Calculated properties

According to PBE, the (100) Na3HF2 surface (C2/m, monoclinic) (10.0 Å thick film) has an ionisation energy of 4.50 eV. According to PET-OMat-S (machine-learned potential), a neutral P antisite on the Ga site (P_{Ga}) (next to 1 Ga and 3 P) in CuPt-ordered Ga2PAs (28-atom supercell, referenced to the pure elements) has a defect formation enthalpy ΔH_f of 1.80 eV. According to vdW-DF-C09, the (100) surface of CoNiSi2 (Pmn21) (6.3 Å film) has a vacuum work function of 4.64 eV. According to PBE, Sc3InN4 (P21/m, monoclinic) has an average bond length from In to its 6 closest atoms of 2.337 Å. At the PBE level, a 2D slab of BiSb3S6 shows a max. Γ phonon freq. (computed cell) of 337.3 cm-1 and a ΔE_mix vs. isostructural 2D Sb2S3 and 2D Bi2S3 of -0.873 meV per atom. At the PBEsol level, TaTe4 (P4/mcc, tetragonal) shows a cell volume per atom of 28.5 Å3/atom. In the lab, TaTe4 (P4cc) shows a volume of 28.89 Å³/atom (diffraction). At the PBE level, the (100) HfNb3N4 surface (Imm2, orthorhombic) (4.5 Å thick film) shows a ⟨d_NN⟩ of 2.044 Å, a z_max − z_min of the slab's atomic positions of 2.955 Å and a minimum interatomic distance of 1.995 Å. At the vdW-DF-cx level, the (110) TaNbN2 surface (Cmc21, orthorhombic) (12.3 Å thick film) shows a vacuum work function of 3.16 eV. According to MACE-MPA-0 (machine-learned potential), a neutral O-site vacancy (V_{O}) (site 8 of 8) in MgZnO2 (Cm, monoclinic) (32-atom supercell, referenced to the pure elements) has a defect formation enthalpy ΔH_f of 4.78 eV. According to r2SCAN+rVV10, a sheet of 1T-HfSe2 (P-3m1) (3 layers) has a theoretical bandgap of 0.70 eV. When bulk HfSe2 (1T octahedral layered, P-3m1) is measured, the band gap is 1.13 eV. According to PBE, a neutral Mo antisite on the Ti site (Mo_{Ti}) in TiMoC2 (R-3m, rhombohedral) (28-atom supercell, referenced to the pure elements) has a defect formation enthalpy ΔH_f of 2.26 eV. According to r2SCAN, NbMoAs2 (P-3m1, trigonal) has an electronic DOS in a window of about ±0.4 eV centered on the Fermi energy of 0.458 states/eV per atom. At the PET-OMAD-S (machine-learned potential) level, the (001) β-Hg surface (13.3 Å thick film) (remark: doubtful) shows a γ_surf of 0.36 J m-2. At the PBEsol level, the (11-20) surface of Sn2CGe (P3m1) (5.9 Å film) (remark: doubtful) shows an electronic DOS in a window of about ±0.2 eV centered on the Fermi energy of 0.277 states/eV per atom. According to LDA, the (111) CaF2-type NiSi2 surface (15.7 Å thick film) has a vacuum work function of 4.79 eV. In experiments on NiSi2 (Fm-3m), the work function is 5.03 eV. According to PBEsol, ZrPtSi2 (Pmc21) has a cell length a of 3.049 Å, a cell parameter along the b axis of 6.920 Å, a lattice parameter c of 6.140 Å, a ρ_calc of 8.778 g/cc, a ⟨d_NN⟩ of 2.548 Å and a minimum interatomic distance of 2.456 Å.